DFT results

Task: estimate the GW (G0W0@LDA) result for WSeTe (P63mc) (remark: doubtful).
Answer: calculated min. direct gap 1.496 eV

Task: estimate the PBE+U result for Mn$_{4}$Al$_{6}$WO$_{16}$ (I-4).
Answer: magnetization M 0.00 μB per atom

Q: What does PBEsol give for wurtzite cadmium telluride ((0001) in-plane biaxial strain of +1%)?
A: The energy difference ΔE with respect to the unstrained lattice is 1.302 meV/atom and the average in-plane normal stress (+ tensile, − compressive) is 0.715 GPa.

Q: What does PBEsol give for a sheet of Ta2PbS6?
A: The mean nearest-neighbour distance is 2.507 angstrom, the thickness between the outermost atoms is 3.913 angstrom, the a-axis length is 3.215 angstrom, the unit cell dimension b is 20.49 angstrom and the mean distance d$_{avg}$ of the 4 nearest atoms from the Pb site is 2.871 angstrom.

Q: What does PBE+D3(BJ) give for BiTe (P-3m1)?
A: The mean atomic volume is 33.7 Å3/atom.
In the lab, it shows a volume of 33.89 Å³/atom (diffraction).

Task: estimate the PBEsol result for Cs$_{3}$MnBr$_{5}$ (I4/mcm).
Answer: largest local spin magnetic moment μ$_{spin}$ 4.180 Bohr magnetons

Q: What does PBEsol give for AlLuO$_{3}$ (P3m1) (remark: doubtful)?
A: The calculated min. direct gap is 3.154 eV.

Task: estimate the MACE-MPA-0 (machine-learned potential) result for LiFe6Ge3Si (R3m) (-1.2% uniaxial strain along [0001]).
Answer: energy difference ΔE with respect to the unstrained lattice 1.055 meV/atom and tension-positive uniaxial stress -2.258 GPa

Task: estimate the WC result for RbLaMn4As4 (C2/m) (remark: doubtful).
Answer: DOS near E$_{F}$ (about ±0.2 eV) 0.269 states/eV per atom

Task: estimate the PBEsol result for CsInClBr (P4mm).
Answer: effective mass of electrons 0.32 m_0

Q: What does PBEsol give for CuPt-ordered InP$_{0.5}$As$_{0.5}$?
A: The mean atomic volume is 26.8 Å3/atom.

Q: What does r2SCAN give for ScYN$_{2}$ (P4/mmm)?
A: The calculated band gap is 0.43 eV.

Q: What does HSEsol give for Ru2GeSi (P21) (remark: doubtful: the step to a band edge, which was taken from another method's bands, may not hold here)?
A: The calculated min. direct gap is 0.778 eV.
Experiment gives RuSi0.5Ge0.5 (alloy, P213) a band gap of 0.2 eV (electrical transport).

Task: estimate the HSE06@PBE result for HfZrGe$_{2}$O$_{8}$ (P422) ((001) plane strained biaxially by +2.4%, remaining dimensions unchanged).
Answer: calculated min. direct gap 5.536 eV

Task: estimate the LDA result for BiSbSe3 (C2).
Answer: calculated band gap 0.33 eV

Task: estimate the PBEsol result for Nd$_{2}$ZnO$_{4}$ (I4/mmm).
Answer: ρ 7.514 g/cm^3, mean nearest-neighbour distance 2.169 angstrom, a-axis length 3.957 angstrom, length of lattice vector c 11.80 angstrom and mean distance d$_{avg}$ of the 4 nearest atoms from the Zn site 1.978 angstrom

Task: estimate the PBEsol result for ordered Sc$_{0.75}$Ga$_{0.25}$N (P4/mmm) (under +1.2% shear between [100] and [001]) (remark: doubtful: the gap is so narrow that the bands may be crossed or inverted).
Answer: calculated band gap 0.12 eV

Task: estimate the r2SCAN+rVV10 result for rhombohedral Sb2Se3 (R-3m) (remark: without LO-TO splitting).
Answer: highest Γ-point phonon frequency 211 1/cm
In experiments on Sb2Se3 (orthorhombic Pbnm, Pnma), the highest zone-centre phonon is 213.3 cm⁻¹ (single crystal, Raman spectroscopy).

Q: What does PBE0@PBE give for ordered Ga$_{0.5}$Al$_{0.5}$Sb (R3m) (under +2.25% shear between [1-100] and [11-20])?
A: The calculated min. direct gap is 1.429 eV.

Q: What does r2SCAN give for willemite-II Si3N4 (I-43d) (+2% uniaxial strain along [111], other dimensions held)?
A: The energy difference ΔE with respect to the unstrained lattice is 6.734 meV/atom and the tension-positive uniaxial stress is 11.12 GPa.

Q: What does LDA (VWN) give for B32 lithium aluminide ((111) in-plane biaxial strain of +2%)?
A: The DOS near E$_{F}$ (about ±0.2 eV) is 0.181 states/eV per atom and the ⟨v$_{F}$⟩ is 5.653 10⁵ m/s.

Task: estimate the PET-OMat-S (machine-learned potential) result for TaNbVN$_{3}$ (P-6m2) (P-6m2 ordered phase, 14% dissimilar pairs).
Answer: incompressibility 320 GPa

Task: estimate the PET-MAD-S 1.6 (machine-learned potential) result for ordered Ge$_{0.5}$Si$_{0.5}$O$_{2}$ (Cmmm) (uniaxially strained by +3% along [010]).
Answer: energy difference ΔE with respect to the unstrained lattice 11.12 meV/atom and tension-positive uniaxial stress 13.16 GPa

Q: What does LAK give for Ni$_{5}$Cu$_{3}$In$_{4}$ (P3m1) (remark: doubtful: it includes the strain energy of another functional's geometry)?
A: The heat of formation is 0.07 eV per atom.